Nb2Se3 (P21/m): calculated and measured properties

Band gap
- calculated, r2SCAN+D3(BJ): 0.00 eV
- calculated, RPBE: 0.00 eV
- calculated, GGA-PBE: 0.00 eV
- calculated, HSEsol+SOC: 0.00 eV
- calculated, LDA: 0.00 eV
- calculated, GGA-PBEsol: 0.00 eV
- calculated, SCAN: 0.00 eV
- calculated, HSE06: 0.00 eV
- calculated, r²SCAN: 0.00 eV
- calculated, PBEsol+D3(BJ)-ATM: 0.00 eV
- calculated, HISS: 0.00 eV
- calculated, optB88-vdW: 0.00 eV
- calculated, r2SCAN+D3(BJ)-ATM: 0.00 eV
- calculated, AM05: 0.00 eV
- lab: 0 eV (a metal, no gap)

Density
- calculated, r²SCAN: 6.8 g/cm³
- calculated, GGA-PBE: 6.817 g/cm³
- calculated, r2SCAN+rVV10: 6.93 g/cm³
- calculated, GGA-PBEsol: 7.19 g/cm³
- lab: 7.012 g/cm³ (Mo2S3 type, X-ray density, X-ray diffraction)

Debye temperature
- calculated, PET-OMAD-S (machine-learned potential): 289.2 K
- calculated, r²SCAN: 307 K
- calculated, GGA-PBEsol: 331.4 K
- lab: 223 K (monoclinic, Mo2S3 type, single crystal, calorimetric, relaxation calorimetry)

Volume
- calculated, GGA-PBEsol: 19.51 Å³/atom
- calculated, r²SCAN: 20.65 Å³/atom
- calculated, GFN1-xTB (tight binding): 18.17 Å³/atom
- calculated, r2SCAN+rVV10: 20.26 Å³/atom
- calculated, GGA-PBE: 20.55 Å³/atom
- calculated, PET-OMat-S (machine-learned potential): 20.85 Å³/atom
- calculated, MACE-MPA-0 (machine-learned potential): 21.09 Å³/atom
- calculated, HSE06: 20.14 Å³/atom
- calculated, PET-OMAD-S (machine-learned potential): 19.64 Å³/atom
- calculated, SevenNet-0 (machine-learned potential): 20.93 Å³/atom
- calculated, LDA: 19.03 Å³/atom
- calculated, PBEsol+D3(BJ)-ATM: 18.79 Å³/atom
- calculated, HISS: 20.08 Å³/atom
- calculated, PET-MAD-S 1.6 (machine-learned potential): 20.88 Å³/atom
- lab: 20.02 Å³/atom (diffraction)